Sc2YN3 [P-3m1, No. 164]
functional: hybrid DFT (HSE06)
lattice thermal conductivity in its best direction at 300 K by the Boltzmann equation in HSE06: 16.77 W/(m K)

Ru3CoSb9Te3 [R3, No. 146]
functional: DFT (r2SCAN)
bulk modulus: 96 GPa

Sn2NaKCl6 [R3, No. 146]
functional: r2SCAN, of the electrons alone, at long wavelengths
birefringence: 0.044
refractive index: 1.817

Sn3Pt15Ti2 [R-3m, No. 166]
functional: linear response in r2SCAN
electron-phonon coupling λ in r2SCAN: 0.17

Pt2GeP2S [Pca21]
functional: hybrid DFT (HSE06)
calculated band gap: 1.32 eV

Bi2S3 [C2/m, No. 12]
functional: HSE06 with spin-orbit coupling where it matters
electron effective mass: 0.39 m_e
experiment: Bi2S3 (Pnma): electron mass = 0.76 m_e (polycrystal, 3.4e+19 carriers per cm³, 295 K)

Pb2Sb2O7 [P3_121, No. 152]
functional: hybrid DFT (HSE06)
calculated band gap: 2.58 eV

Mg3SeS2 [Cc, No. 9]
functional: DFT (r2SCAN)
lattice thermal conductivity in its best direction at 300 K by the Boltzmann equation in r2SCAN: 14.74 W/(m K)